- Sc2PBi (#194), under biaxial strain of +1% in the (11-20) plane: DFT-PBEsol calculated band gap 0.00 eV
- LiAg3O2 (#38): HISS calculated band gap 1.00 eV
- RuIn3 (#136): DFT-HSE06 calculated band gap 0.55 eV
- RhLiCu4 (#216): MS-B86bl calculated band gap 0.00 eV
- Al6SbAs5 (#8): r2SCAN+rVV10 calculated band gap 0.24 eV
- CuNbO3 (C2/m), +2.4% biaxial strain in the (001) plane: DD-r2SCANH calculated band gap 2.38 eV [lab value: unstrained CuNbO3 (C2/m): band gap = 2.0 eV (approximate value)]
- K7TaO6 (R3): optB88-vdW calculated band gap 2.05 eV
- Cd2HgTe3 (#115): DFT-HSE06 calculated band gap 0.92 eV
- vacancy-ordered double perovskite Cs2PbCl6 (Fm-3m), on the lattice of Cs2GeCl6: GW (G₀W₀@r2SCAN) calculated band gap 3.56 eV
- CaLaSi2 (Pmc21): DFT-r2SCAN calculated band gap 0.00 eV
- MgCdF4 (I41md): DFT-r2SCAN calculated band gap 4.86 eV
- CdBiS2I (C2/m), on the lattice of MgBiS2I: TPSS calculated band gap 1.73 eV
- Ga2S3 (#8): DFT-HSE06 calculated band gap 2.53 eV [lab value: Ga2S3 (Cc): band gap = 3.2 eV]
- MoSbF6 (R-3): DFT-PBEsol calculated band gap 1.40 eV
- MgGeN2 (#160), uniaxially strained by +1% along [0001], zero transverse strain: r2SCAN50 calculated band gap 4.63 eV [lab value: MgGeN2 (Pna21): band gap = 4.28 eV (film, optical transmittance)]
- AlTaGe (#129): DFT-HSE06 calculated band gap 0.00 eV